First-principles data

## (11-2)-oriented double perovskite Ca2CoTeO6 surface, outermost layer 0.5 O (out of 2 O), subsurface half a plane of CoTe, 1.5 O (out of 2 O) and O
r2SCAN+U results
local magnetic moment of the topmost Co atoms: 2.68 μ_B

## Ba8Pt3Au in R-3m, No. 166
r2SCAN+rVV10 results
E_exf per unit area: 31.3 meV Å⁻²
exfoliation energy: 191 meV per atom
single-layer electronic density of states at the Fermi energy: 0.91 per eV per atom
monolayer work function: 2.67 eV
single-layer total magnetization: 1.04 μB per formula unit

## BaCaMgSbP in Cmc21, Ba vacancy
r2SCAN+rVV10 with HSE06 band edges results
remark: further charges may be stable
transition level ε(0/2+) measured from the VBM: 0.07 eV
transition level ε(0/2+) measured down from the CBM: 1.23 eV
transition level ε(2-/0) measured from the VBM: 0.22 eV
transition level ε(2-/0) measured down from the CBM: 1.08 eV

## hexagonal barium aluminate in P63, No. 173, F-for-O substitution, 6c site (-0.0, 0.82, 0.73)
HSE06 results
transition level ε(-/+) measured from the VBM: 4.94 eV
transition level ε(-/+) measured down from the CBM: 0.86 eV

## (100)-oriented Ba2Gd2O5 surface in P4mm, No. 99, outermost layer Gd2O3, subsurface Ba2O2, from the bulk band edges
r2SCAN results
E_vac − E_CBM: 1.3 eV

## La2AcHg in P4/mmm, No. 123
r2SCAN results
volume: 35 Å3/atom

## Na3BP2 in P21/c, No. 14, Si-for-B substitution
r2SCAN with HSE06 band edges results
E_ZPL (hole capture, initial charge -1): 1.53 eV
d_FC (hole capture, initial charge state -1): 0.65 eV
mean phonon energy of the q → q + 1 hole-capture transition with q = -1: 36 meV
lower limit on the Huang–Rhys factor for hole capture by a center of charge -1: 17.9
classical activation energy for non-radiative capture of a hole by the defect with charge -1: 0.30 eV
PL band maximum ħω_max for radiative capture of a VBM hole in charge state -1: 0.88 eV

## (110)-oriented RbK2PdF5 surface in P4/mbm, No. 127, outermost layer half a plane of Rb2F2, subsurface K
r2SCAN results
γ_surf: 0.4 J/m²

## hafnium germanate in I41/a, No. 88, Tb-for-Hf substitution
r2SCAN with HSE06 band edges results
spectral width of the emission at T = 300 K (e⁻ capture, initial q = 0): 0.73 eV

## NaSmSe2 in R-3m, As on Se's site, in the growth that favours it most
r2SCAN+rVV10 with HSE06 band edges results
formation energy in the +3 charge state with the Fermi level at the valence band maximum: 0.80 eV
formation energy in the 0 charge state with the Fermi level at the valence band maximum: 1.18 eV
formation energy in the -1 charge state with the Fermi level at the valence band maximum: 2.23 eV

## monoclinic zinc diphosphide
r2SCAN results
volume: 20 Å3/atom
experimental value: ZnP2 (P43212): volume = 19.82 Å³/atom (diffraction)

## Ba2IrIn in Cm, No. 8
r2SCAN+rVV10 results
minimum Ir–In interatomic distance: 2.69 Å
minimum Ba–Ir interatomic distance: 3.16 Å

## hexagonal boron nitride, Be-for-B substitution paired with antisite N on the B sublattice
HSE06 results
transition level ε(0/+) measured from the VBM: 1.52 eV
transition level ε(0/+) measured down from the CBM: 4.03 eV
transition level ε(-/0) measured from the VBM: 3.28 eV
transition level ε(-/0) measured down from the CBM: 2.27 eV

## CsSb(PO4)2 in P-3, O vacancy, site 2d at 1/3 2/3 0.15
DD-RSH-CAM results
remark: further charges may be stable
transition level ε(+/2+) measured from the VBM: 3.43 eV
transition level ε(+/2+) measured down from the CBM: 4.65 eV
transition level ε(0/+) measured from the VBM: 4.07 eV
transition level ε(0/+) measured down from the CBM: 4.01 eV

## PbOsO3 in Fd-3m, No. 227, isolated Ge impurity
r2SCAN results
remark: it replaces Os; with a chemical potential of 0.0 eV for the replaced atom
ΔH_sol (elemental solute reference): -1.86 eV

## bromellite (beryllium oxide), Li-for-Be substitution paired with a Be vacancy
r2SCAN results
remark: Li_Be–v_Be(+1) can rearrange into a lower defect; Li_Be–v_Be can rearrange into a lower defect
transition level ε(0/+) measured from the VBM: -0.15 eV

## hafnium oxide, interstitial Ni diffusion, monoclinic, charge state +2
RPA+ on HSE06's orbitals results
remark: At the highest saddle the closed shell isn't the lowest electronic state; If the spin changes on the way, to 2 unpaired electrons, the barrier in r2SCAN could be as low as 3.27 eV; If the spin changes on the way, to 2 unpaired electrons, the barrier in HSE06 could be as low as 3.10 eV; this method missed its lab check
E_mig (within the (1 0 0) plane): 3.99 eV

## tungsten disulfide in P63/mmc, No. 194, interstitial Li diffusion, bulk 2H, charge state +1
HSE06 results
E_mig within the (0 0 1) plane: 0.49 eV

## CdSbS2Cl in Pnma, No. 62, Li-for-Cd substitution
HSE06 results
transition level ε(-/0) measured from the VBM: 0.05 eV
transition level ε(-/0) measured down from the CBM: 2.36 eV

## potassium hydride in Fm-3m, No. 225, Ca-for-K substitution, equilibrated with the crystal's decomposition phases
r2SCAN with HSE06 band edges results
formation energy with the Fermi level at midgap: -0.44 eV

## monoclinic zirconia in P21/c, No. 14, C-for-O substitution paired with a Cl-for-O substitution
r2SCAN results
remark: a level of C_O–Cl_O may be missing
pairing energy (isolated defects minus complex) for (C_O-Cl_O)^{••••} formed from C_O^{•••} + Cl_O^{•}: -0.16 eV
pairing energy (isolated defects minus complex) for (C_O-Cl_O)^{•••} formed from C_O^{••} + Cl_O^{•}: 0.22 eV
pairing energy (isolated defects minus complex) for (C_O-Cl_O)′ formed from C_O′′ + Cl_O^{•}: 0.55 eV
pairing energy (isolated defects minus complex) for (C_O-Cl_O)′′ formed from C_O′′ + Cl_O^{×}: 0.35 eV

## (100)-oriented CH3NH3AsO2·H2O surface in P21, No. 4, outermost layer half a plane of H, subsurface half a plane of H, C (out of CN), N (out of CN), half a plane of H, half a plane of H and O
r2SCAN+rVV10 results
tensile surface stress τ averaged over in-plane directions: 0.0 N/m

## (100)-oriented Sr2Rh4GaSb3 surface in P-4m2, No. 115, outermost layer SrRh2GaSb, subsurface SrRh2Sb2
r2SCAN results
E_vac − E_F: 3.7 eV

## HfZrO4 in Pc, Mg on Hf's site next to Mg on Hf's site, an ordered alloy
PBE0 results
remark: the host may rearrange around Mg_Hf–Mg_Hf(-2); Mg_Hf–Mg_Hf(-4) can rearrange into a lower defect; Mg_Hf–Mg_Hf(-4) may not be converged
transition level ε(4-/2-) measured from the VBM: 2.38 eV